Task: estimate the Stillinger-Weber (force field) result for Hg2Zn3Se4Te (#160) (+0.5% biaxial strain in the (0001) plane).
Answer: volume per atom 26.1 Å³ per atom

Q: What does r²SCAN+rVV10 give for CaHfSb2 (#8)?
A: The DOS near EF (about ±0.4 eV) is 0.247 states/eV per atom.

Q: What does PET-OMat-S (machine-learned potential) give for Sc2S (#129) (+0.75% biaxial strain in the (100) plane)?
A: The strain-induced change in total energy is 0.673 meV per atom and the average in-plane stress (tensile positive) is 0.708 GPa.

Q: What does PBEsol0 give for bismuth oxysulfide (Bi2O2S) (#164)?
A: The calculated smallest valence-to-conduction band gap at the same k-point is 3.446 eV.

Task: estimate the OFR2 result for ScHfN2 (#194).
Answer: DOS near EF (about ±0.2 eV) 0.281 states/eV per atom

Q: What does r²SCAN give for CaIr2SiPb (#107)?
A: The volume per atom is 19.8 Å³ per atom.

Q: What does r²SCAN give for Li2AgIrCl6 (P-3m1)?
A: The hole effective mass (harmonic mean over directions) is 2.144 m_e.

Task: estimate the GGA-PBEsol result for TiTaAlC (#186).
Answer: ρ(300 K) 14.6 micro-ohm cm

Task: estimate the HSE result for Rb2YH5 (I4mm).
Answer: volume per atom 33.7 Å³ per atom

Q: What does GGA-PBEsol give for CaAgBi (#216)?
A: The longitudinal wave velocity of the polycrystalline aggregate is 3.392 km/s, the transverse acoustic velocity vT in polycrystalline form is 1.851 km/s and the Debye temperature from elastic constants is 205.2 K.
Experiment gives CaAgBi (P63mc) a Debye temperature of 185 K (single crystal, calorimetric, low-temperature Cp/T fit with T^3 and T^5 terms).

Task: estimate the r²SCAN result for V4InC2As (#187).
Answer: volume per atom 12.5 Å³ per atom

Task: estimate the PET-MAD-S 1.6 (machine-learned potential) result for BaAgInSn2 (Imm2).
Answer: formation energy -0.49 eV per atom

Q: What does vdW-DF3-opt1 give for KBiTi2O6 (P4mm)?
A: The volume per atom is 12.3 Å³ per atom.

Q: What does SCAN give for Ca4MgTe5 (#166) (remark: doubtful: it includes the strain energy of another functional's geometry)?
A: The formation energy is -1.65 eV per atom.

Task: estimate the r²SCAN+D3(BJ) result for Zr3SSe3Te2 (#156).
Answer: formation energy -1.45 eV per atom

Task: estimate the HSE result for PbCdSnTe3 (Imm2) (remark: doubtful: it includes the strain energy of another functional's geometry).
Answer: formation energy -0.36 eV per atom